Simulation summary

## InAl3As4 in Cm, no. 8, +2% uniaxial strain parallel to [001]
HSE06 results
theoretical minimum direct band gap: 1.937 eV

## Ni3Pb2S2 in R-3m
PBE results
atomic volume: 18.3 Å³ per atom
observed: volume 17.51 Å³/atom (diffraction)

## W3Mo2 in C2/m, no. 12, applied [001]–[010] shear of +4.5%
PET-MAD-S 1.6 (machine-learned potential) results
strain energy: 11.01 meV/atom
σ_shear: 5.016 GPa

## Al3V3N8 in P-6, no. 174
LDA results
a: 7.973 angstrom
cell length c: 3.094 angstrom
density: 3.372 g/cm³
⟨dNN⟩: 1.767 angstrom
shortest N–neighbor distance in the first coordination shell: 1.721 angstrom
largest N–ligand distance in the first coordination shell: 1.911 angstrom

## Ag3Cu5O4 in Cm, no. 8, -1.5% (001) biaxial strain
PBEsol results
strain energy: 0.808 meV/atom
average in-plane stress (σxx + σyy)/2 (tensile > 0): -0.535 GPa

## Pb2ZrNbO6 in P4/mmm, no. 123, starting symmetry: Pmmm
SevenNet-0 (machine-learned potential) results
atomic volume: 14.4 Å³ per atom

## Ti3Nb in Imm2, no. 44
PBE results
average DOS within approximately ±0.2 eV of the Fermi level: 1.303 states/eV per atom
average band velocity magnitude at EF: 2.599 10⁵ m/s

## HfSi4C3Ge2 in I-4m2, -3% uniaxial strain along [001]
LDA results
average DOS within approximately ±0.2 eV of the Fermi level: 0.280 states/eV per atom

## TaNbP2 in Imm2, no. 44, -1% (010) biaxial strain
PET-OMat-S (machine-learned potential) results
atomic volume: 15.9 Å³ per atom

## PtNiCu2Al4 in Pmm2, no. 25, applied [001]–[010] shear of +2.25%
PET-OMat-S (machine-learned potential) results
strain energy: 0.522 meV/atom
σ_shear: 0.576 GPa

## AgNa3O2 in R-3m
PBE+U+D3(BJ) results
lowest optical phonon frequency at Γ (imaginary shown as negative): -81.83 cm-1

## Nb3ZrO8 in I-42m, +0.75% biaxial strain in the (110) plane
MACE-MPA-0 (machine-learned potential) results
remark: doubtful: the cells may differ in a second way, such as a distortion that only some of them made, so their differences needn't come from the stated change
atomic volume: 11.3 Å³ per atom